Computed values

PBE0 predicts that antifluorite Rb2O (space group Fm-3m) has a calculated band gap of 3.33 eV. HISS+SOC gives antiperovskite Sr3PbO (space group Pm-3m, #221) ((110) biaxial strain, ε = +2%) a strain-induced change in total energy of 7.562 meV/atom and an average in-plane stress (tensile positive) of 2.108 GPa. PET-OMAD-S+D3(BJ) (machine-learned potential) gives Cd3STe2 (space group Imm2, #44) (remark: without LO-TO splitting) a top zone-centre optical mode of 280 cm-1. PET-OMat-S (machine-learned potential) predicts that Ga2N (space group I41/amd, #141) has a lowest zone-centre optic mode frequency (negative when imaginary) of -167.8 cm-1. r²SCAN predicts that CdZr3N (space group Pmmm, #47) (at the lattice parameters of MgZr3N) has a nearest-neighbor distance averaged over all atoms of 2.439 angstrom and a mean Cd-site bond distance (CN = 12) of 3.267 angstrom. GGA-PBEsol gives Mg2SrS3 (space group P-3m1, #164) a G_VRH of 41.10 GPa, a polycrystalline Young's modulus (Hill) of 102.5 GPa, a C11 of 116.4 GPa, a C12 of 42.30 GPa and a C13 of 41.23 GPa. BLYP predicts that ZrTe2 (space group Fd-3m, #227) has a lowest zone-centre optic mode frequency (negative when imaginary) of 14.76 cm-1. PBEsol+D4 predicts that Cs3SO4F (space group P-43m, #215) (remark: without LO-TO splitting) has a top zone-centre optical mode of 1060 cm-1. GGA-PBEsol predicts that PdPt2Bi2 (space group R-3m, #166) ((0001) biaxial strain, ε = -1%) has a lowest zone-centre optic mode frequency (negative when imaginary) of 82.62 cm-1. HSE predicts that ordered In0.5Al0.5P0.25Sb0.75 (space group Pmm2, #25) has a calculated band gap of 1.02 eV. PET-OMAD-S (machine-learned potential) predicts that SrAl2Te4 (space group P4/nbm) has a bulk modulus K of 26 GPa. HSE gives TiTaGaC (space group P-3m1) (+3% biaxial strain in the (0001) plane) a lowest zone-centre optic mode frequency (negative when imaginary) of 78.47 cm-1. HSE gives ordered Mo0.5W1.5O3 (space group R3, #146) a transverse wave speed cT in a polycrystalline solid of 4.094 km/s and an elastic-constant Debye temperature TD of 619.7 K. HISS gives RhZnCu4 (space group F-43m, #216) a calculated band gap of 0.00 eV. r²SCAN predicts that Lu2AsPO8 (space group I-4m2, #119) has an aggregate compressional wave velocity VP of 6.162 km/s, a transverse wave speed cT in a polycrystalline solid of 3.286 km/s and an elastic-constant Debye temperature TD of 475.9 K. GGA-PBEsol gives AgGa2AsTe2 (space group I-4m2, #119) a lowest zone-centre optic mode frequency (negative when imaginary) of 30.29 cm-1. AM05 predicts that NaLiSrSiO4 (space group I-4, #82) ((001)-plane biaxial strain: -3%, cell clamped out of plane) has a calculated band gap of 5.04 eV. Measurements on unstrained Fe3Ge (Pm-3m) find an ordered moment of 2.2 μB (for Fe, by magnetisation measurements). r²SCAN gives Fe3Ge (space group Fm-3m) (+1.2% uniaxial strain along [111]) an electronic DOS in a window of about ±0.2 eV centered on the Fermi energy of 0.798 states/eV per atom, a mean magnitude of the group velocity on the Fermi surface of 3.508 10⁵ m/s, a spin polarization near the Fermi level of -52.25 %, a maximum spin magnetic moment on a single atom of 2.710 Bohr magnetons, a strain-induced change in total energy of 1.135 meV/atom and a uniaxial stress (tension positive) of 2.611 GPa. GGA-PBEsol predicts that In2AlBN4 (space group I-4, #82) (uniaxially strained by +2% along [110]) has a volume per atom of 11.2 Å³/atom. r2SCAN+rVV10 gives NbWS2Te2 (space group P3m1, #156) an E_f of -0.66 eV per atom. LDA predicts that PbCd5Se6 (space group C2/m, #12) has a volume per atom of 22.6 Å³/atom. GGA-PBEsol gives Sr2SiF8 (space group C2/m, #12) (remark: doubtful) a hole effective mass mh* harmonically averaged over directions of 2.558 mₑ. HSE predicts that Au3Zn (space group P4/mmm, #123) (remark: without LO-TO splitting) has a top zone-centre optical mode of 169 cm-1. rVV10 predicts that ScIn3O4Cl2Br2 (space group Fmm2, #42) has a bulk modulus K of 38 GPa.